Calculated properties

AgAl5 in Pmmn, at 1.5 GPa by r2SCAN → DOS within ~0.4 eV of E<sub>F</sub> 0.376 states/eV per atom
C49 ZrSi<sub>2</sub>, (001)-plane biaxial strain: -1% by SevenNet-l3i5 (machine-learned potential) → ΔE vs. the undeformed cell 2.197 meV per atom, average in-plane stress (tensile positive) -2.107 GPa
rhombohedral YV<sub>2</sub>SbO<sub>6</sub> in R3 by PBE+U → magnetic moment per atom 0.00 μ_B/atom
monoclinic ordered Si<sub>0.3</sub>Ge<sub>0.7</sub> in Cm by GFN1-xTB (tight binding) → atomic volume 23.6 A^3/atom
B1 HfN by PBE → atomic volume 11.6 A^3/atom [experimental value: volume 11.53 Å³/atom (diffraction)]
CdI2-type HfSe<sub>2</sub>, (0001)-plane biaxial strain: -1.5% by SevenNet-0+D3(BJ) (machine-learned potential) → ΔE vs. the undeformed cell 4.185 meV per atom, average in-plane stress (tensile positive) -1.880 GPa
trigonal ordered Na<sub>1.5</sub>Li<sub>1.5</sub>Sb in P3m1 by PBE → directionally averaged hole effective mass (harmonic mean) 0.326 m0, G<sub>Hill</sub> 10.70 GPa, VRH Young's modulus 27.61 GPa, elastic stiffness c11 40.12 GPa, elastic stiffness c12 22.51 GPa
trigonal Co<sub>2</sub>AlPb<sub>2</sub> in P-3m1, ε<sub>biax</sub> = +2% in the (0001) plane, all other strains zero by EAM (force field) → ΔE vs. the undeformed cell 7.556 meV per atom, average in-plane stress (tensile positive) 2.666 GPa
hexagonal ordered MnSe<sub>0.5</sub>Te<sub>0.5</sub> in P-6m2 by SCAN → computed minimum direct band gap 1.101 eV [experimental value: MnSe0.5Te0.5 (alloy, P63mc): band gap 2.7 eV (film, UV-visible optical transmission)]
monoclinic CuGaSSe in Cc, (100)-plane biaxial strain: +2.4% by AM05+U → conduction-band effective mass 0.12 m0
orthorhombic IrNbS in Pmn2<sub>1</sub> by GW (G0W0 from PBEsol) → computed electronic band gap 0.73 eV
monoclinic TiW<sub>2</sub>NbO<sub>8</sub> in P2/m by PBEsol → cell length a 4.868 Å, b lattice parameter 2.799 Å, cell parameter along the c axis 9.731 Å, theoretical density 7.971 g/cc, average nearest-neighbor distance 1.974 Å, angle β between the conventional lattice vectors a and c 91.20 deg
A-type La<sub>2</sub>O<sub>3</sub>, ε = +1.5% along [1-100], all other strain components zero by PBEsol → ΔE vs. the undeformed cell 2.131 meV per atom, uniaxial stress (tension positive) 3.122 GPa
NaCuSe in P4/nmm, +2.4% uniaxial strain along [110], other dimensions held by PET-MAD-S 1.6 (machine-learned potential) → lowest zone-center optical phonon frequency (negative if imaginary) 56.20 1/cm
cubic Laves phase ScAl<sub>2</sub> by RPBE → atomic volume 18.6 A^3/atom
monoclinic In<sub>2</sub>GeSiO<sub>7</sub> in Cm, (001)-plane biaxial strain: +1.2% by PBEsol → maximum first-shell bond length around indium 2.268 Å, out-of-plane strain normal to (001) -1.246 %